Calculated properties

compound	space group	system	observed	functional	remark	result
P3 Sc7	P6₃mc, #186	-	-	r²SCAN+rVV10	-	DOS near EF (about ±0.4 eV) 0.847 states/eV per atom
ordered InSe₀.₅S₀.₅	P6₃mc, #186	two-dimensional structure, 1L nanosheet	-	MS-B86bl	doubtful	ionization potential 6.21 eV
LaZnAsN	P63mc	-	-	DFT-PBEsol	-	formation enthalpy -0.73 eV/atom
LiCo6Ge6	P6/mmm	-	volume = 13.12 Å³/atom (diffraction)	MACE-MPA-0 (machine-learned potential)	-	mean atomic volume 13.0 A^3/atom
Ag1 Cl6 Rb2 Rh1(110) surface	Fm-3m, #225	slab thickness = 14.0 Å	-	HSE12s	-	ionization potential 7.45 eV
Cs₂UBr₆ (dicesium uranium hexabromide)	Fm-3m, #225	(111) surface, slab thickness = 12.7 Å	-	rMS-RPBEl	-	net magnetization 0.22 μ_B/atom
InGaZnO₄ (indium gallium zinc oxide)	R3m, #160	iridium substituting for gallium (Ir_Ga), 1 out of 4	-	r²SCAN+D3(BJ)-ATM	doubtful: differences from other cells or methods may come from unequal k-meshes, smearings or other settings	maximum atom-resolved spin moment 1.111 μ_B
La2 P3 Pd4	C2, #5	neutral palladium vacancy defect (Vac_Pd) (4-fold site), vs. pure elements, 36 atoms/cell	-	DFT (r2SCAN)	-	defect formation energy 1.53 eV
Al3 Cu2 Sr1	Cmcm, #63	-	-	hybrid DFT (HSE06)	-	DOS near EF (about ±0.4 eV) 0.180 states/eV per atom
As1 Cs1 Zn1(11-20) surface	P-6m2, #187	slab thickness = 10.6 Å	-	PBEsol+D3	-	calculated band gap 0.94 eV
V4W5	C2/m	(010) surface, 8.6 Å film	-	DFT (r2SCAN)	-	surface energy γ 3.21 J/m²
TaMo2B2	P4/mbm	(100) surface, 12.1 Å film	-	v2-sregTM	-	electron work function 4.52 eV
NbMoAl6	C2/m	Zr substituting for Nb, 1 in 4	-	DFT (r2SCAN)	-	DOS near EF (about ±0.4 eV) 0.196 states/eV per atom; spin polarization P close to the Fermi level 30.04 %; net spin magnetic moment per cell 2.201 μ_B; maximum atom-resolved spin moment 0.496 μ_B
Br4 Cs1 S1 Ta1	C2, #5	-	-	vdW-DF-cx	-	harmonic average of the effective mass of holes over crystal directions 1.465 m_0
Fe1 Ni3 P2	C2/c, #15	neutral antisite phosphorus on the nickel sublattice (P_Ni) (12-fold site), supercell of 24 atoms	-	DFT (r2SCAN)	-	DOS near EF (about ±0.4 eV) 0.493 states/eV per atom
Cl6 Co1 Li1 Rb2	P-3m1, #164	neutral hydrogen interstitial defect (Hᵢ), supercell of 30 atoms	-	DFT (r2SCAN)	-	maximum atomic displacement in the host lattice 0.516 angstrom